{"compound": "LuScMn2O6", "space_group": "P-3m1", "method": "PBE", "D(E) averaged from about 0.2 eV below to about 0.2 eV above E_F [states/eV per atom]": 0.130, "spin polarisation near the Fermi level [%]": -23.02, "highest spin moment of any atom [μ_B]": 3.462}
{"compound": "TiMoH", "space_group": "Cm", "system": "ε_[001] = -2%, uniaxial", "method": "PBE", "D(E) averaged from about 0.2 eV below to about 0.2 eV above E_F [states/eV per atom]": 0.715, "Fermi-surface average of v_F [10⁵ m/s]": 3.592}
{"compound": "ordered SnS0.5Se0.5Te", "space_group": "P3m1", "method": "r2SCAN+rVV10", "D(E) averaged from about 0.2 eV below to about 0.2 eV above E_F [states/eV per atom]": 0.408}
{"compound": "ordered Hf0.5Zr0.5N", "space_group": "P4/mmm", "method": "PBE", "D(E) averaged from about 0.2 eV below to about 0.2 eV above E_F [states/eV per atom]": 0.317, "Fermi-surface average of v_F [10⁵ m/s]": 9.931, "Voigt–Reuss–Hill shear modulus [GPa]": 149.5, "Young's modulus (Voigt–Reuss–Hill average) [GPa]": 373.9, "elastic constant C11 [GPa]": 438.2, "elastic constant C12 [GPa]": 197.8}
{"compound": "Pt3NiAl4", "space_group": "R3", "system": "+0.5% biaxial strain in the (0001) plane", "method": "rev-vdW-DF2", "D(E) averaged from about 0.2 eV below to about 0.2 eV above E_F [states/eV per atom]": 0.190}
{"compound": "Ti2GeSi3", "space_group": "C2", "system": "-1.5% biaxial strain in the (001) plane", "method": "PBEsol", "D(E) averaged from about 0.2 eV below to about 0.2 eV above E_F [states/eV per atom]": 0.369, "E(ε) − E(0) [meV/atom]": 7.618, "mean in-plane stress σ_∥ (positive = tensile) [GPa]": -5.362}
{"compound": "V4TaC5", "space_group": "I4/mmm", "method": "WC", "D(E) averaged from about 0.2 eV below to about 0.2 eV above E_F [states/eV per atom]": 0.534}
{"compound": "MoReS4", "system": "atomically thin sheet, strained +1.6% along both in-plane axes", "method": "LDA", "D(E) averaged from about 0.2 eV below to about 0.2 eV above E_F [states/eV per atom]": 0.529, "E(ε) − E(0) [meV/atom]": 5.057, "avg. in-plane σ_2D (tension > 0) [N/m]": 1.750}
{"compound": "AgInSn", "space_group": "Cm", "system": "-2% biaxial strain in the (010) plane", "method": "PBE", "D(E) averaged from about 0.2 eV below to about 0.2 eV above E_F [states/eV per atom]": 0.417, "mean in-plane stress σ_∥ (positive = tensile) [GPa]": -1.345}
{"compound": "TaNb2B2", "space_group": "P4/mbm", "system": "+4.5% biaxial strain in (001), no Poisson relaxation", "method": "revTPSS", "D(E) averaged from about 0.2 eV below to about 0.2 eV above E_F [states/eV per atom]": 0.335}
{"compound": "NiFe", "space_group": "Cm", "system": "ε_biax = -1% in the (001) plane", "method": "PBE", "D(E) averaged from about 0.2 eV below to about 0.2 eV above E_F [states/eV per atom]": 0.803, "spin polarisation near the Fermi level [%]": -58.54, "highest spin moment of any atom [μ_B]": 2.688, "E(ε) − E(0) [meV/atom]": 1.965, "mean in-plane stress σ_∥ (positive = tensile) [GPa]": -2.575, "lab value": "unstrained Fe0.5Ni0.5 (alloy, Fm-3m): ordered moment = 2.54 μB (single crystal, for Fe, 300 K, disordered, neutron scattering)"}
{"compound": "PdTaNbS6", "system": "atomically thin sheet, uniaxially strained by +1.5% along a shortest lattice vector", "method": "PBEsol", "D(E) averaged from about 0.2 eV below to about 0.2 eV above E_F [states/eV per atom]": 0.150, "E(ε) − E(0) [meV/atom]": 2.341, "uniaxial membrane stress (negative in compression) [N/m]": 1.567}
{"compound": "RuPt2NiSi2", "space_group": "R-3m", "system": "P = 5 GPa", "method": "LDA", "D(E) averaged from about 0.2 eV below to about 0.2 eV above E_F [states/eV per atom]": 0.914}
{"compound": "NaSnNbBiO6", "space_group": "F-43m", "method": "r2SCAN", "D(E) averaged from about 0.2 eV below to about 0.2 eV above E_F [states/eV per atom]": 0.168}
{"compound": "PbWSe4", "space_group": "P2/m", "method": "vdW-DF", "D(E) averaged from about 0.2 eV below to about 0.2 eV above E_F [states/eV per atom]": 0.337}
{"compound": "Rh2Au2CSe", "space_group": "P4mm", "method": "rev-vdW-DF2", "remark": "doubtful", "D(E) averaged from about 0.2 eV below to about 0.2 eV above E_F [states/eV per atom]": 0.383}
{"compound": "TaNb3VN5", "space_group": "R3m", "method": "PBEsol", "D(E) averaged from about 0.2 eV below to about 0.2 eV above E_F [states/eV per atom]": 0.529}
{"compound": "Sr2ZnOsO6", "space_group": "P4/mmm", "method": "LDA", "D(E) averaged from about 0.2 eV below to about 0.2 eV above E_F [states/eV per atom]": 0.609}
{"compound": "AuSbS2", "space_group": "P4mm", "system": "ε_[110] = +2.4%, uniaxial", "method": "PBE+D3(BJ)", "D(E) averaged from about 0.2 eV below to about 0.2 eV above E_F [states/eV per atom]": 0.231, "Fermi-surface average of v_F [10⁵ m/s]": 10.46, "uniaxial normal stress (compression negative) [GPa]": 3.039}
{"compound": "RuVO4", "space_group": "Cmmm", "system": "ε_biax = -0.5% in the (001) plane", "method": "LDA", "D(E) averaged from about 0.2 eV below to about 0.2 eV above E_F [states/eV per atom]": 0.592}
{"compound": "MnBi", "space_group": "P63/mmc", "system": "+2.4% biaxial strain in the (0001) plane, other dimensions held", "method": "LDA", "D(E) averaged from about 0.2 eV below to about 0.2 eV above E_F [states/eV per atom]": 0.558, "Fermi-surface average of v_F [10⁵ m/s]": 4.969, "spin polarisation near the Fermi level [%]": 1.11, "highest spin moment of any atom [μ_B]": 3.362, "lab value": "unstrained MnBi (P63/mmc): ordered moment = 3.5 μB (single crystal, for Mn, 300 K, single-crystal neutron diffraction)"}
{"compound": "pyrolusite (MnO2)", "method": "PBEsol", "D(E) averaged from about 0.2 eV below to about 0.2 eV above E_F [states/eV per atom]": 0.230, "highest spin moment of any atom [μ_B]": 2.425, "lab value": "ordered moment = 2.34 μB (for Mn)"}
{"compound": "ZrMnAuIn", "space_group": "P4mm", "method": "PW91", "D(E) averaged from about 0.2 eV below to about 0.2 eV above E_F [states/eV per atom]": 0.734, "Fermi-surface average of v_F [10⁵ m/s]": 3.510, "spin polarisation near the Fermi level [%]": -47.25, "highest spin moment of any atom [μ_B]": 3.246}
{"compound": "TaMoS3Se", "space_group": "P3m1", "method": "PBEsol", "D(E) averaged from about 0.2 eV below to about 0.2 eV above E_F [states/eV per atom]": 0.406}